Computed values

[PET-OMAD-S (machine-learned potential)] TiIr2NbO8 (space group Cmmm), at 12 GPa: atomic volume = 10.4 Å³ per atom
[DFT (r2SCAN)] Ti3Nb3C4 (space group P-3m1), at 5 GPa: atomic volume = 12.5 Å³ per atom
[DFT (PBEsol)] TiNbGe4 (space group F222): atomic volume = 16.2 Å³ per atom
[SevenNet-l3i5 (machine-learned potential)] TiWN2 (space group P4/mmm): atomic volume = 10.0 Å³ per atom
[DFT (PBE)] bcc aluminum: atomic volume = 16.9 Å³ per atom [observed: Al (Fm-3m): volume 16.60 Å³/atom (diffraction)]
[DFT (PBE)] CrMoN2 (space group P63/mmc) (remark: doubtful): atomic volume = 9.1 Å³ per atom
[DFT (r2SCAN)] ordered Cd0.75Hg0.25Te (space group P3m1): atomic volume = 35.4 Å³ per atom
[DFT (PBEsol)] cesium silver indium chloride double perovskite: atomic volume = 28.0 Å³ per atom [observed: volume 28.68 Å³/atom (213 K, diffraction)]
[DFT (PBE)] FeCoB (space group Amm2), uniaxial strain ε = -1.5% along [100]: atomic volume = 8.8 Å³ per atom
[PET-OMat-S (machine-learned potential)] Cu2CoSnS4 (space group Fmm2): atomic volume = 19.8 Å³ per atom [observed: Cu2CoSnS4 (I-42m): volume 19.63 Å³/atom (diffraction)]
[AM05] defect chalcopyrite ZnGa2S4 (space group I-4), +2% biaxial strain in the (001) plane: atomic volume = 21.2 Å³ per atom
[DFT (r2SCAN)] titanium orthosilicate (space group P2), uniaxial strain ε = +2.25% along [010]: atomic volume = 15.7 Å³ per atom
[PET-OMat-S (machine-learned potential)] Cu2FeSSe2 (space group P3m1), uniaxial strain ε = +2% along [11-20]: atomic volume = 18.6 Å³ per atom
[SevenNet-l3i5 (machine-learned potential)] Ni3Cu3InBi (space group Pm), +1% (001) biaxial strain (remark: doubtful: it relaxed to a cell whose proportions differ from the given one's by over 8%): atomic volume = 14.7 Å³ per atom
[PET-OMat-S (machine-learned potential)] Ba3B2P4 (space group P212121): atomic volume = 30.2 Å³ per atom
[r2SCAN+D3(BJ)] rutile magnesium fluoride, -1.2% (001) biaxial strain: atomic volume = 10.6 Å³ per atom [observed: unstrained MgF2 (P42/mnm): volume 10.73 Å³/atom (diffraction)]
[DFT (PBE)] VWO5 (space group I4mm), at 5 GPa: atomic volume = 16.3 Å³ per atom
[DFT (LDA)] SnSSe (space group P63mc): atomic volume = 22.0 Å³ per atom
[DFT (PBE)] Pb2HfGeN4 (space group Cm), +2% uniaxial strain along [100]: atomic volume = 17.0 Å³ per atom
[DFT (r2SCAN)] Si2CGe (space group P3m1), -3.6% uniaxial strain along [0001]: atomic volume = 14.9 Å³ per atom
[rev-vdW-DF2] HfSnS4 (space group P-3m1): atomic volume = 22.5 Å³ per atom
[DFT (PBE)] Li3CaMnN3 (space group R-3): atomic volume = 10.9 Å³ per atom
[MACE-MPA-0 (machine-learned potential)] iridium: atomic volume = 14.3 Å³ per atom [observed: volume 14.15 Å³/atom (diffraction)]
[DFT (PBE)] W7Nb (space group P-4m2): atomic volume = 16.5 Å³ per atom